Computed values

Be2GeSiP4 (I-4) was studied in HSE06, where its a equals 5.140 Å, its c-axis length equals 10.28 Å, its ρ_calc equals 2.967 g/cm3 and its mean nearest-neighbour distance equals 2.195 Å. Within r²SCAN, AgCuCdSiTe4 (I-4) is found to have an a of 6.264 Å, a c-axis length of 12.11 Å, a ρ_calc of 5.750 g/cm3 and a mean nearest-neighbour distance of 2.620 Å. Within r²SCAN, orthorhombic Sc2Se2Te (Immm) is found to have an a of 3.979 Å, a unit-cell parameter b of 5.370 Å, a c-axis length of 12.66 Å, a ρ_calc of 4.610 g/cm3, a mean nearest-neighbour distance of 2.738 Å and a mean nearest-neighbour (NN) distance of tellurium for a coordination number of 4 of 2.910 Å. Within HSE06+D3, N (P63/mmc) (remark: doubtful: two programs disagree under rev-vdW-DF2) is found to have an a of 3.668 Å and a c-axis length of 7.430 Å. Measurements on it find a = 4.039 Å (hex). beta-Mg2V2O7 (ε_[100] = -0.8%, uniaxial) was studied in r²SCAN, where its a equals 4.892 Å, its unit-cell parameter b equals 5.419 Å, its c-axis length equals 10.62 Å, its ρ_calc equals 3.291 g/cm3, its mean nearest-neighbour distance equals 1.756 Å and its shortest bond length from Mg to its first coordination sphere equals 1.984 Å. Experiment gives Mg2V2O7 (P-1) a = 4.928, b = 5.416, c = 10.67 Å (powder X-ray diffraction, on the paper's own axes). Experiment gives unstrained Mg2V2O7 (triclinic, P-1) a density of 3.1 g/cm³. Within r²SCAN, rock-salt InN (Fm-3m) is found to have an a of 4.662 Å, a ρ_calc of 8.445 g/cm3, a mean nearest-neighbour distance of 2.331 Å and a mean nearest-neighbour (NN) distance of nitrogen for a coordination number of 6 of 2.331 Å. When InN (wurtzite, P63mc) is measured, the density is 6.88 g/cm³ (300 K). Within r²SCAN, monoclinic Tl2HSBr (P21/m) (ε_[100] = -2%, uniaxial) is found to have an a of 6.469 Å, a unit-cell parameter b of 4.699 Å, a c-axis length of 9.358 Å, a ρ_calc of 6.432 g/cm3, a mean nearest-neighbour distance of 2.393 Å and a shortest bond length from Tl to its first coordination sphere of 3.098 Å. Within PBEsol, SbInO3 (R3c) is found to have an a of 5.888 Å, a c-axis length of 15.00 Å, a ρ_calc of 6.295 g/cm3 and a mean nearest-neighbour distance of 2.053 Å. Within r²SCAN, rhombohedral PbSn4Te5 (R-3m) is found to have an a of 4.529 Å, a c-axis length of 55.50 Å, a ρ_calc of 6.672 g/cm3 and a mean nearest-neighbour distance of 3.194 Å. trigonal TlHgInCl6 (P312) was studied in HSE06, where its a equals 6.808 Å, its c-axis length equals 7.118 Å, its ρ_calc equals 4.257 g/cm3 and its mean nearest-neighbour distance equals 2.634 Å. Within r²SCAN, monoclinic ScMo5 (C2/m) (at 6 GPa) is found to have an a of 10.06 Å, a unit-cell parameter b of 3.152 Å, a c-axis length of 6.306 Å, a ρ_calc of 9.190 g/cm3, a mean nearest-neighbour distance of 2.689 Å and a shortest bond length from Sc to its first coordination sphere of 2.794 Å. tetragonal Ba3PtO4 (I4/mmm) was studied in HSE06, where its a equals 6.379 Å, its c-axis length equals 7.124 Å, its ρ_calc equals 7.688 g/cm3 and its mean nearest-neighbour distance equals 2.303 Å. Within r2SCAN+D3(BJ), 1T-HfSe2 (ε_[0001] = -1%, uniaxial) is found to have an a of 3.747 Å, a c-axis length of 6.136 Å, a ρ_calc of 7.488 g/cm3, a mean nearest-neighbour distance of 2.661 Å, a shortest bond length from Se to its first coordination sphere of 2.661 Å and a maximum distance from Se to its first-shell neighbors of 2.661 Å. In the lab, unstrained HfSe2 (P-3m1) shows a density of 7.46 g/cm³. In the lab, unstrained HfSe2 (hexagonal, P-3m1) shows a = 3.745, c = 6.16 Å. tetragonal CaNi2P4 (I4/mmm) was studied in r²SCAN, where its a equals 6.630 Å, its c-axis length equals 5.203 Å, its ρ_calc equals 4.086 g/cm3 and its mean nearest-neighbour distance equals 2.309 Å. alpha-V2O5 (Pmmn) (biaxially strained by -0.5% in the (001) plane) was studied in r²SCAN, where its a equals 3.523 Å, its unit-cell parameter b equals 11.46 Å, its c-axis length equals 4.421 Å, its ρ_calc equals 3.383 g/cm3, its mean nearest-neighbour distance equals 1.684 Å and its shortest bond length from O to its first coordination sphere equals 1.573 Å. Measurements on V2O5 (Pmmn) find a = 3.562 Å (12 K, X-ray powder diffraction, on the paper's own axes). Measurements on unstrained V2O5 (Pmmn) find a density of 3.357 g/cm³. Within r²SCAN, tetragonal SrZr2Pt2 (I4/mmm) is found to have an a of 4.688 Å, a c-axis length of 10.83 Å, a ρ_calc of 9.211 g/cm3 and a mean nearest-neighbour distance of 2.878 Å. Within r²SCAN, trigonal Ca3S2Te (P-3m1) (biaxially strained by -0.75% in the (0001) plane) is found to have an a of 4.153 Å, a c-axis length of 10.38 Å, a ρ_calc of 3.341 g/cm3, a mean nearest-neighbour distance of 2.923 Å, a shortest bond length from Te to its first coordination sphere of 3.102 Å and a maximum distance from Te to its first-shell neighbors of 3.102 Å. trigonal Cd5ZnSe2Te4 (P3m1) was studied in r²SCAN, where its a equals 4.483 Å, its c-axis length equals 22.02 Å, its ρ_calc equals 5.616 g/cm3 and its mean nearest-neighbour distance equals 2.701 Å. orthorhombic CrSi2 (Fddd) (biaxially strained by +3% in the (001) plane) was studied in HSE06, where its a equals 4.454 Å, its unit-cell parameter b equals 7.763 Å, its c-axis length equals 8.189 Å, its ρ_calc equals 5.075 g/cm3, its mean nearest-neighbour distance equals 2.415 Å and its shortest bond length from Si to its first coordination sphere equals 2.415 Å. In the lab, unstrained CrSi2 (C40, P6222) shows a density of 4910 kg/m³. trigonal Bi2STeCl2 (P3m1) (ε_[0001] = -1%, uniaxial) was studied in HSE06+D3, where its a equals 4.140 Å, its c-axis length equals 12.51 Å, its ρ_calc equals 5.798 g/cm3, its mean nearest-neighbour distance equals 2.871 Å, its shortest bond length from S to its first coordination sphere equals 2.728 Å and its maximum distance from S to its first-shell neighbors equals 2.728 Å. trigonal InAlPAs (P3m1) was studied in r²SCAN, where its a equals 4.080 Å, its c-axis length equals 13.46 Å, its ρ_calc equals 4.238 g/cm3 and its mean nearest-neighbour distance equals 2.459 Å. Within r²SCAN, rhombohedral Ti2V3Fe (R-3m) is found to have an a of 5.034 Å, a c-axis length of 11.49 Å, a ρ_calc of 6.011 g/cm3, a mean nearest-neighbour distance of 2.537 Å and a mean nearest-neighbour (NN) distance of vanadium for a coordination number of 12 of 2.673 Å. Within HSE06, rhombohedral PbSnTe2 (R3m) (ε_[1-100] = +1.2%, uniaxial) is found to have an a of 4.481 Å, a c-axis length of 24.43 Å, a ρ_calc of 6.870 g/cm3, a mean nearest-neighbour distance of 3.061 Å, a shortest bond length from Te to its first coordination sphere of 3.028 Å and a maximum distance from Te to its first-shell neighbors of 3.393 Å. trigonal NaHf2N3 (P-3m1) (biaxially strained by +1% in the (0001) plane) was studied in HSE06, where its a equals 3.272 Å, its c-axis length equals 8.306 Å, its ρ_calc equals 9.100 g/cm3, its mean nearest-neighbour distance equals 2.237 Å, its shortest bond length from Na to its first coordination sphere equals 2.598 Å and its maximum distance from Na to its first-shell neighbors equals 2.598 Å. Within r²SCAN, trigonal Sr2SF2 (P-3m1) is found to have an a of 4.166 Å, a c-axis length of 6.899 Å, a ρ_calc of 3.929 g/cm3 and a mean nearest-neighbour distance of 2.596 Å. Within r²SCAN, tetragonal AgCu2AsTe4 (I-42m) (biaxially strained by -0.8% in the (001) plane) is found to have an a of 6.112 Å, a c-axis length of 11.94 Å, a ρ_calc of 6.109 g/cm3, a mean nearest-neighbour distance of 2.587 Å, a shortest bond length from Te to its first coordination sphere of 2.545 Å and a maximum distance from Te to its first-shell neighbors of 2.761 Å. orthorhombic Ga (Cmcm) was studied in r²SCAN, where its a equals 2.741 Å, its unit-cell parameter b equals 7.880 Å, its c-axis length equals 3.365 Å, its ρ_calc equals 6.370 g/cm3 and its mean nearest-neighbour distance equals 2.700 Å. In experiments on it, a = 2.9, b = 8.13, c = 3.17 Å (257 K, diffraction, on the paper's own axes). In experiments on Ga (Cmce), the density is 5.907 g/cm³ (at STP). Within r²SCAN, trigonal Al3As2Sb (P3m1) is found to have an a of 4.132 Å, a c-axis length of 10.15 Å, a ρ_calc of 3.902 g/cm3 and a mean nearest-neighbour distance of 2.492 Å. monoclinic BaSrScSbO6 (Cm) was studied in r²SCAN, where its a equals 9.968 Å, its unit-cell parameter b equals 5.758 Å, its c-axis length equals 5.765 Å, its ρ_calc equals 5.998 g/cm3, its mean nearest-neighbour distance equals 2.144 Å and its β angle of the conventional unit cell equals 125.3 °. Within r²SCAN, orthorhombic CaAg4P2 (Cmmm) is found to have an a of 4.137 Å, a unit-cell parameter b of 15.08 Å, a c-axis length of 4.122 Å, a ρ_calc of 6.888 g/cm3, a mean nearest-neighbour distance of 2.581 Å and a shortest bond length from Ag to its first coordination sphere of 2.615 Å. Within r²SCAN, rhombohedral Ba3La4O9 (R3) is found to have an a of 6.364 Å, a c-axis length of 27.07 Å, a ρ_calc of 5.831 g/cm3 and a mean nearest-neighbour distance of 2.406 Å. cubic CaWF6 (Fm-3m) was studied in r²SCAN, where its a equals 8.411 Å, its ρ_calc equals 3.772 g/cm3 and its mean nearest-neighbour distance equals 1.997 Å.